[PET-OMat-S (machine-learned potential)] In4As3Sb (Cm): mean atomic volume = 31.4 Å³ per atom
[LDA] tetragonal FeSrO2 (P4/mmm), treated as non-magnetic: mean atomic volume = 12.1 Å³ per atom [measured: FeSrO2 (P4/mmm): volume = 13.84 Å³/atom (diffraction)]
[SevenNet-0 (machine-learned potential)] rhombohedral Pb2NCl (R-3m), pressure: 2 GPa: mean atomic volume = 22.4 Å³ per atom
[PBE] monoclinic Ga5NP3As (Cm): mean atomic volume = 19.3 Å³ per atom
[PBEsol] orthorhombic Co2NiSi6 (Immm): mean atomic volume = 12.6 Å³ per atom
[MACE-MPA-0 (machine-learned potential)] orthorhombic Al4NbTi (Amm2): mean atomic volume = 15.9 Å³ per atom
[PET-OMat-S (machine-learned potential)] rhombohedral ordered AlP0.5Sb0.5 (R3m), pressure: 2 GPa: mean atomic volume = 24.5 Å³ per atom
[PET-OMat-S (machine-learned potential)] trigonal CdPbS2 (P3m1), pressure: 4 GPa: mean atomic volume = 28.2 Å³ per atom
[PBE] orthorhombic GaIn2S3 (Immm): mean atomic volume = 21.9 Å³ per atom
[r2SCAN] tetragonal CuZrTi (I4mm): mean atomic volume = 17.2 Å³ per atom
[r2SCAN] ThPb (Pm-3m): mean atomic volume = 30.4 Å³ per atom [measured: ThPb (I41/amd): volume = 29.15 Å³/atom (diffraction)]
[MACE-MPA-0 (machine-learned potential)] RuNiGeSi (Pm): mean atomic volume = 13.7 Å³ per atom
[SevenNet-l3i5 (machine-learned potential)] monoclinic ScInSi2O7 (C2): mean atomic volume = 12.1 Å³ per atom
[LDA] Bi2Zn (I4/mmm): mean atomic volume = 25.0 Å³ per atom
[PBEsol] layered perovskite NiK2F4: mean atomic volume = 14.7 Å³ per atom [measured: volume = 15.06 Å³/atom (diffraction)]
[PBE] rhombohedral NbTaLiNaO6 (R3), under uniaxial strain of -0.5% in the [1-100] direction: mean atomic volume = 11.7 Å³ per atom
[rigid-ion Morse (force field)] rhombohedral ZnMgGe2O6 (R3), -1% isotropic strain within the (0001) plane: mean atomic volume = 9.7 Å³ per atom
[PBE] rhombohedral AlBiSe3 (R3c): mean atomic volume = 25.8 Å³ per atom
[PBE] vacancy-ordered double perovskite Rb2TeCl6 (Fm-3m): mean atomic volume = 32.6 Å³ per atom [measured: volume = 29.77 Å³/atom (diffraction)]
[PET-MAD-S 1.6 (machine-learned potential)] rhombohedral PtRu (R-3m), +0.5% isotropic strain within the (0001) plane: mean atomic volume = 14.4 Å³ per atom
[PBEsol] monoclinic TaYO4 (C2/m): mean atomic volume = 15.1 Å³ per atom [measured: TaYO4 (P2/c): volume = 12.21 Å³/atom (diffraction)]
[PET-OMAD-S (machine-learned potential)] Pb4SSeTe2 (R3m): mean atomic volume = 31.1 Å³ per atom
[PBE+D3] α-NaS (P-62m): mean atomic volume = 22.2 Å³ per atom [measured: NaS (R-3m): volume = 26.23 Å³/atom (diffraction)]
[LDA] full-Heusler Co2MnSi: mean atomic volume = 10.4 Å³ per atom [measured: volume = 11.09 Å³/atom (diffraction)]
[PBEsol] tetragonal NiTiSi2 (P4/mmm), -0.75% isotropic strain within the (010) plane: mean atomic volume = 12.4 Å³ per atom
[PET-OMat-S (machine-learned potential)] In3Sc2AlN6 (P31m): mean atomic volume = 14.5 Å³ per atom
[r2SCAN] Pb3S2Se (I4/mmm), +1% uniaxial strain along [001]: mean atomic volume = 27.8 Å³ per atom
[PET-OMAD-S+D3(BJ) (machine-learned potential)] TiAsCl (P3m1): mean atomic volume = 18.4 Å³ per atom
[LDA] orthorhombic CuTlO (Pmmm): mean atomic volume = 17.6 Å³ per atom
[PBEsol] SiO2 (P213), -2.4% uniaxial strain along [110]: mean atomic volume = 14.9 Å³ per atom [measured: unstrained SiO2 (P213): volume = 15.29 Å³/atom (diffraction)]
[SevenNet-0 (machine-learned potential)] tetragonal AuTlSe (P4/mmm), pressure: 15 GPa: mean atomic volume = 23.7 Å³ per atom
[PET-OMAD-S (machine-learned potential)] HfTi3O8 (Immm), +0.75% uniaxial strain along [010]: mean atomic volume = 10.9 Å³ per atom